Simulation summary

According to r2SCAN+D3, LiCl·6H2O [C2] has a calculated energy band gap of 4.33 eV.
At the r²SCAN level, Li2Mn2Hg13O3 (lithium manganese mercury oxide) [Cm] shows an atomic volume of 20.2 Å³/atom.
At the HSEsol level, NaCuGa2Te4 [I-4] shows a formation energy of -0.49 eV per atom.
According to optB86b-vdW, K2PdTe2 (potassium palladium telluride) [Immm] has a formation energy of -0.82 eV per atom.
According to spin-polarised G0W0 from r2SCAN (with PBE+U's spin-orbit coupling added), SrCaFe2O4 (strontium calcium iron oxide) [I-42m] (start: r²SCAN) has a G0W0 quasiparticle band gap including spin-orbit coupling (r2SCAN starting point) of 1.48 eV, a CBM spin splitting (G0W0+SOC, r²SCAN starting point) of 0.00 eV and a position of the lowest empty d state relative to the CBM from r²SCAN-based G₀W₀ with spin-orbit coupling of 1.15 eV.
At the r²SCAN level, Na2ZnH4 (sodium zinc hydride) [I-4] shows a calculated direct band gap of 4.49 eV.
At the r²SCAN level, LiBi(BO3)2 [R-3] shows a formation energy of -1.96 eV per atom.
According to r2SCAN+rVV10, SnO·2H2O [Cmc21] has an atomic volume of 10.9 Å³/atom.
At the r2SCAN+rVV10 level, BeAlReO6 (beryllium aluminum rhenium oxide) [P-421m] shows an atomic volume of 11.3 Å³/atom.
At the HSE06 level, PbMgBr4 (lead magnesium bromide) [C2/m] shows a calculated energy band gap of 3.68 eV.
According to PBE, BaGeSi [P213] has a density of 4.87 g/cm3, a formation energy ΔE_cp relative to the most competing phases of 39 meV atom⁻¹ and an E_coh per atom of 3.82 eV per atom.
At the r²SCAN level, Be5NiN3 (beryllium nickel nitride) [P-6m2] shows an atomic volume of 7.5 Å³/atom.
At the r²SCAN level, Cu2HgPdO4 [C2] shows a calculated direct band gap of 0.69 eV.
At the r²SCAN level, TiNbS2 (titanium niobium sulfide) [Imm2] (spin-paired calculation) shows a formation energy of -1.37 eV per atom.
At the r²SCAN level, La2AgIn intermetallic [P4/mmm] shows a highest magnetic moment on any atom of 0.11 Bohr magnetons, a magnetic polarization J of 0.05 T, a magnitude of the spin polarization at the Fermi level of 0.0 % and a lowest energy among non-FM spin configurations, referenced to FM of 4 meV per magnetic atom.
At the PBE level, BaPb2F6 (barium lead fluoride) [P-3m1] shows a density of 5.81 g/cm3, a formation energy ΔE_cp relative to the most competing phases of 137 meV atom⁻¹ and an E_coh per atom of 4.38 eV per atom.
According to r2SCAN+rVV10, AuF3 (gold fluoride) [C2/c] has a formation energy of -1.12 eV per atom. As measured, AuF3 (P6122) has a formation enthalpy of -365.4 kJ/mol (298 K).
According to r²SCAN, TlCa2SbTe4 [R3m] has a calculated direct band gap of 0.50 eV.
At the PBE level, Rb2SnI6 (rubidium tin iodide) [P4/mnc] shows an atomic volume of 45.9 Å³/atom. In the lab, Rb2SnI6 (Fm-3m) shows a volume of 43.36 Å³/atom (diffraction).
At the r²SCAN level, KAu5 intermetallic [P6/mmm] shows a magnetic moment of 0.00 Bohr magnetons per atom.
According to r²SCAN, B2O3 [I4122] has a density of 0.28 g/cm3, a formation energy ΔE_cp relative to the most competing phases of 44 meV atom⁻¹ and an E_coh per atom of 6.68 eV per atom. In the lab, B2O3 (amorphous) shows a density of 1.843 g/cm³. In the lab, B2O3 (phase not stated) shows a cohesive energy of 6.18 eV per atom.
At the r2SCAN+rVV10 level, BeP2O4F4 [I-4] shows a density of 1.25 g/cm3, a formation energy ΔE_cp relative to the most competing phases of 10 meV atom⁻¹ and an E_coh per atom of 5.09 eV per atom.
According to r²SCAN, EuCoGa2 intermetallic [Cmcm] has a formation energy of -0.36 eV per atom.
At the r2SCAN+U level, Li2V3O7 (lithium vanadium oxide) [R3] shows a highest magnetic moment on any atom of 0.77 Bohr magnetons, a magnetic polarization J of 0.29 T and a lowest energy among non-FM spin configurations, referenced to FM of 3 meV per magnetic atom.